Calculated properties

Ge4SSeTe2 (C2/m) was studied in MACE-MPA-0 (machine-learned potential), where its energy of formation equals -0.14 eV/atom.
ScTaO4 (Cmc21) was studied in DFT (r2SCAN) (remark: doubtful: it includes the strain energy of another functional's geometry), where its energy of formation equals -3.33 eV/atom.
Within DFT (LDA), IrCoAl2 (P4/mmm) is found to have an energy of formation of -0.83 eV/atom.
PbZrNBi (P3m1) was studied in DFT-PBE, where its energy of formation equals -0.52 eV/atom.
Within DFT-PBE, IrCoGe2 (P2_1) (remark: doubtful: it includes the strain energy of another functional's geometry) is found to have an energy of formation of -0.14 eV/atom.
Within r2SCAN+D3(BJ), Cd2Ti2P3Cl3 (C2/m) (remark: doubtful: it includes the strain energy of another functional's geometry) is found to have an energy of formation of -0.81 eV/atom.
When Mg2SiO4 (Fd-3m) is measured, the formation enthalpy is -2127 kJ/mol (ringwoodite, 298 K). Within PBE+D4, Mg2SiO4 (Fd-3m) (remark: doubtful: it includes the strain energy of another functional's geometry) is found to have an energy of formation of -2.76 eV/atom.
Li2SrTa2O7 (I4/mmm) was studied in DFT-PBE, where its energy of formation equals -2.80 eV/atom.
In3Al2GaN3As3 (Cm) was studied in DFT-PBE, where its energy of formation equals -0.27 eV/atom.
Within LAK, Cs3TaO8 (I-42m) (remark: doubtful: it includes the strain energy of another functional's geometry) is found to have an energy of formation of -1.67 eV/atom.
Cs4BiTaCl12 (P-3m1) was studied in DFT-PBEsol, where its energy of formation equals -1.66 eV/atom.
Ti12Cd2TlSn (P-6m2) was studied in DFT (r2SCAN), where its energy of formation equals -0.08 eV/atom.
AuAlO2 (R-3m) was studied in DFT (r2SCAN) (remark: doubtful: it includes the strain energy of another functional's geometry), where its energy of formation equals -2.04 eV/atom.
Within DFT (LDA), ZnMn2Se4 (Fd-3m) (remark: doubtful: it includes the strain energy of another functional's geometry) is found to have an energy of formation of -0.28 eV/atom.
Within DFT (r2SCAN), SnPbHf2O6 (Amm2) is found to have an energy of formation of -2.71 eV/atom.
W2Mo5CrN8 (Pm) was studied in SevenNet-0 (machine-learned potential), where its energy of formation equals -0.40 eV/atom.
PdMoTe4 (P-3m1) was studied in rev-vdW-DF2, where its energy of formation equals -0.11 eV/atom.
Within DFT-PBEsol, W6C5 (C2/m) is found to have an energy of formation of 0.07 eV/atom.
SnSi3Ge4 (Cm) was studied in DFT-PBE, where its energy of formation equals 0.08 eV/atom.
SnGe2SiO8 (Pmmm) was studied in MACE-MPA-0 (machine-learned potential), where its energy of formation equals -1.96 eV/atom.
Within DFT (r2SCAN), CoIr2Si6 (I4/mmm) (remark: doubtful: it includes the strain energy of another functional's geometry) is found to have an energy of formation of -0.48 eV/atom.
HfWC2 (R-3m) was studied in rSCAN (remark: doubtful: it includes the strain energy of another functional's geometry), where its energy of formation equals -0.60 eV/atom.
Within DFT-PBE, BiNiO2S (P4mm) is found to have an energy of formation of -0.67 eV/atom.
Mg4S3Te (P3m1) was studied in PBEsol+D3, where its energy of formation equals -1.33 eV/atom.
Cs2WF4Cl2 (P4/mmm) was studied in DFT-PBEsol (remark: doubtful: it includes the strain energy of another functional's geometry), where its energy of formation equals -1.79 eV/atom.
Within DFT-PBE, LaLuAl2O6 (R32) is found to have an energy of formation of -3.21 eV/atom.
Within DFT-PBEsol, In2Ga3As5 (R3m) is found to have an energy of formation of -0.24 eV/atom.
Within DFT-PBEsol, Be3Zn3SSe5 (P3m1) is found to have an energy of formation of -0.72 eV/atom.
Within WC, Ca3SiS (P3m1) is found to have an energy of formation of -0.91 eV/atom.
When InSb (F-43m) is measured, the formation enthalpy is -30.5 kJ/mol. wurtzite InSb (P63mc) was studied in PET-OMat-S (machine-learned potential), where its energy of formation equals -0.11 eV/atom.
Within DFT-PBEsol, Ca2TiNbSe6 (P-3m1) is found to have an energy of formation of -1.16 eV/atom.
Li2ClBr (P3m1) was studied in optB88-vdW, where its energy of formation equals -1.96 eV/atom.